First-principles data

- copper(II) sulfate in C2/c: PBEsol+SOC largest atomic spin magnetic moment 0.617 Bohr magnetons, max. abs. orbital moment on a single atom 0.089 Bohr magnetons [lab value: CuSO4 (Pnma): ordered moment 1 μB (powder, for Cu, neutron diffraction)]
- HfMn2TeO8 in Cmmm: MS-PBEl largest atomic spin magnetic moment 2.938 Bohr magnetons
- TiHf2O5 in Cmc21, at 2 GPa: HSE largest atomic spin magnetic moment 1.383 Bohr magnetons
- manganese disulfide in R-3m, cell parameters taken from TiS2: HSE largest atomic spin magnetic moment 3.466 Bohr magnetons [lab value: unstrained MnS2 (pyrite, Pa-3): ordered moment 5 μB (for Mn)]
- MnN2Se2 in P-3m1, +3% (0001) biaxial strain: HSE largest atomic spin magnetic moment 3.765 Bohr magnetons
- GaDyH4F2 in I4/mmm: HSE largest atomic spin magnetic moment 4.921 Bohr magnetons
- Cr3K2CsTe6 in C2/m, antiferromagnetic order between adjacent (001) planes: GGA-PBEsol largest atomic spin magnetic moment 2.870 Bohr magnetons, energy referenced to the state obtained from a ferromagnetic (FM) initial guess -0.59 meV per Cr atom
- MnHg3Se4 in P-43m: HSE largest atomic spin magnetic moment 4.440 Bohr magnetons